Calculated properties

[DFT-PBE] MgZn5O6 (magnesium zinc oxide) (Cm, #8), -2.4% uniaxial strain along [100]: mean atomic volume = 12.2 Å3/atom
[WC] CaZn5 intermetallic (P6/mmm, #191): mean atomic volume = 16.7 Å3/atom
[PET-OMat-S+D3(BJ) (machine-learned potential)] α-LiAlO2 (R-3m), -1.5% uniaxial strain along [0001]: mean atomic volume = 7.8 Å3/atom; vs measured: unstrained LiAlO2 (P41212): volume 10.52 Å³/atom (diffraction)
[DFT-r2SCAN] Fe (Fm-3m) (remark: doubtful): mean atomic volume = 9.9 Å3/atom; vs measured: Fe (Im-3m): volume 11.78 Å³/atom (298 K, diffraction)
[DFT-PBE] fcc Ir (Fm-3m): mean atomic volume = 14.5 Å3/atom; vs measured: volume 14.15 Å³/atom (diffraction)
[rigid-ion Morse (force field)] Sn2SiGeO8 (Pmmm, #47), +2% biaxial strain in the (001) plane: mean atomic volume = 10.7 Å3/atom
[PBE+D3(BJ)] chalcopyrite CdSnAs2 (I-42d): mean atomic volume = 28.6 Å3/atom
[DFT (LDA)] Sn2GePb7 (Imm2): mean atomic volume = 34.7 Å3/atom
[DFT-PBE] V3NiAl2C (vanadium nickel aluminum carbide) (Fd-3m, #227): mean atomic volume = 12.1 Å3/atom
[DFT (LDA)] water (C2221, #20): mean atomic volume = 7.9 Å3/atom; vs measured: volume 8.13 Å³/atom (diffraction)
[SevenNet-0 (machine-learned potential)] shandite-type Rh3Pb2Se2: mean atomic volume = 20.5 Å3/atom
[rSCAN] Nb (Im-3m): mean atomic volume = 17.9 Å3/atom; vs measured: volume 18.56 Å³/atom (diffraction)
[DFT-PBE] manganese gallium nitride (Pm-3m, #221): mean atomic volume = 10.7 Å3/atom; vs measured: volume 11.85 Å³/atom (diffraction)
[PET-OMAD-S+D3(BJ) (machine-learned potential)] AlB5N6 (P-62m), +3% biaxial strain in the (0001) plane: mean atomic volume = 9.7 Å3/atom
[DFT-PBE] NiCr2Se4 (nickel chromium selenide) (Fd-3m, #227), +1.5% uniaxial strain along [001] (remark: doubtful): mean atomic volume = 19.6 Å3/atom
[PET-MAD-S 1.6 (machine-learned potential)] NbZr2O6 (Immm), -2.4% biaxial strain in the (001) plane: mean atomic volume = 10.4 Å3/atom